Computed values

HSE06 predicts that C6H11ClNO2Rh (space group P-1) has a calculated least direct gap of 4.18 eV and a calculated band gap with spin-orbit coupling of 4.16 eV.
HSE06 predicts that Ba2MnPuO6 (space group Fm-3m) has a calculated least direct gap of 0.85 eV.
r2SCAN+rVV10 gives Bi2Po2S (space group R-3m) a calculated least direct gap of 0.20 eV and a calculated band gap with spin-orbit coupling of 0.00 eV.
HSE06 gives Bi2Si2O7 (space group C2/m) a calculated least direct gap of 3.54 eV, a calculated band gap with spin-orbit coupling of 3.00 eV and a calculated least direct gap with spin-orbit coupling of 3.05 eV.
HSE06 gives Sr6Se5S (space group C2/m) a calculated least direct gap of 3.60 eV, a calculated band gap with spin-orbit coupling of 2.97 eV and a calculated least direct gap with spin-orbit coupling of 3.55 eV.
HSE06 gives Na2Tl2B10O17 (space group C2/c) a calculated least direct gap of 5.76 eV, a calculated band gap with spin-orbit coupling of 5.40 eV and a calculated least direct gap with spin-orbit coupling of 5.50 eV.
HSE06 predicts that BNH2F2 (space group Cmc21) has a calculated least direct gap of 9.93 eV and a calculated band gap with spin-orbit coupling of 9.93 eV.
HSE06 predicts that Ca2C3 (space group Fdd2) has a calculated least direct gap of 1.86 eV and a calculated band gap with spin-orbit coupling of 1.79 eV.
HSE06 predicts that Cu2Fe3P6TeO24 (space group P1) has a calculated least direct gap of 0.18 eV.
HSE06 predicts that MnRhGeO6 (space group P42nm) has a calculated least direct gap of 1.50 eV.
r2SCAN predicts that Rb4PoO5 (space group P-1) has a calculated least direct gap of 1.45 eV and a calculated band gap with spin-orbit coupling of 1.41 eV.
r2SCAN+rVV10 predicts that C20H18O2 (space group P-1) has a calculated least direct gap of 3.77 eV.
HSE06 gives manganese metastannate (space group C2/c) a calculated least direct gap of 2.57 eV and a calculated band gap with spin-orbit coupling of 2.40 eV.
r2SCAN+rVV10 predicts that Fr2US4 (space group I4/mmm) has a calculated least direct gap of 0.75 eV, a calculated band gap with spin-orbit coupling of 0.40 eV and a calculated least direct gap with spin-orbit coupling of 0.40 eV.
HSE06 predicts that K4HgBi2 (space group R-3m) has a calculated least direct gap of 0.99 eV, a calculated band gap with spin-orbit coupling of 0.51 eV and a calculated least direct gap with spin-orbit coupling of 0.51 eV.
r2SCAN predicts that Na6(SO4)2IF (space group Fm-3m) has a calculated least direct gap of 5.77 eV and a calculated band gap with spin-orbit coupling of 5.78 eV.
HSE06 predicts that Sr6P2NCl3 (space group C2/m) has a calculated least direct gap of 2.38 eV and a calculated band gap with spin-orbit coupling of 2.31 eV.
HSE06 predicts that Ca2NiPoO6 (space group P21/c) has a calculated least direct gap of 1.98 eV and a calculated band gap with spin-orbit coupling of 2.00 eV.
HSE06 gives Ag2GeS3 (space group Cc) a calculated least direct gap of 1.54 eV and a calculated band gap with spin-orbit coupling of 1.53 eV. Experimentally, Ag2GeS3 (Cmc21) has a smallest direct gap of 2.13 eV (powder, UV-vis diffuse reflectance) and an optical gap of 2.04 eV (extrapolated as for an indirect gap, at an unstated temperature, by diffuse reflectance, on a polycrystalline sample).
HSE06 gives CsTl2NbSe4 (space group I222) a calculated least direct gap of 0.73 eV, a calculated band gap with spin-orbit coupling of 0.21 eV and a calculated least direct gap with spin-orbit coupling of 0.63 eV.
HSE06 predicts that MgHg4S5 (space group P3m1) has a calculated least direct gap of 0.74 eV, a calculated band gap with spin-orbit coupling of 0.72 eV and a calculated least direct gap with spin-orbit coupling of 0.72 eV.
HSE06 predicts that C20H12F4N2 (space group P21/c) has a calculated least direct gap of 3.12 eV and a calculated band gap with spin-orbit coupling of 2.77 eV.
r2SCAN+U gives CuHgPtO4 (space group Imma) a calculated least direct gap of 1.05 eV and a calculated band gap with spin-orbit coupling of 0.77 eV.
GW (G0W0 from r2SCAN) predicts that spinel zinc rhodium oxide has a calculated least direct gap of 2.33 eV, a quasiparticle weight at valence top of 0.72, a quasiparticle weight at conduction bottom of 0.76, a calculated band gap with spin-orbit coupling of 2.34 eV and a calculated least direct gap with spin-orbit coupling of 2.34 eV. When ZnRh2O4 (Fd-3m) is measured, the band gap is 2.2 eV (spinel, approximate) and the optical gap is 2.1 eV (absorption onset, p-type).
HSE06 gives Fe2SnCl8 (space group C2/m) a calculated least direct gap of 2.45 eV and a calculated band gap with spin-orbit coupling of 2.44 eV.
HSE06 predicts that Cs2KZrF6 (space group R-3) has a calculated least direct gap of 1.94 eV.
HSE06 predicts that TlHgBr3 (space group P21/m) has a calculated least direct gap of 3.08 eV, a calculated band gap with spin-orbit coupling of 2.81 eV and a calculated least direct gap with spin-orbit coupling of 3.00 eV.
HSE06 gives C3H11MnNO8P2 (space group P-1) a calculated least direct gap of 5.54 eV.
HSE06 predicts that SrV2F12 (space group P-4m2) has a calculated least direct gap of 4.89 eV and a calculated band gap with spin-orbit coupling of 4.82 eV.
HSE06 predicts that aluminum phosphide (space group P42/mnm) has a calculated least direct gap of 2.58 eV and a calculated band gap with spin-orbit coupling of 2.51 eV. Experimentally, AlP (F-43m) has a smallest direct gap of 3.6 eV (298 K, at zone centre). Experimentally, AlP (zincblende, F-43m) has a band gap of 2.43 eV (300 K, indirect).
r2SCAN gives PtGaTaO6 (space group P42nm) a calculated least direct gap of 1.79 eV and a calculated band gap with spin-orbit coupling of 1.56 eV.
GW (G0W0 from r2SCAN) gives In3AlP4 (space group P-43m) a calculated least direct gap of 2.11 eV, a quasiparticle weight at valence top of 0.76, a quasiparticle weight at conduction bottom of 0.78, a calculated band gap with spin-orbit coupling of 2.09 eV and a calculated least direct gap with spin-orbit coupling of 2.09 eV. In experiments on In3AlP4 (alloy, P63mc), the band gap is 2.05 eV (nanostructure, 300 K, cathodoluminescence).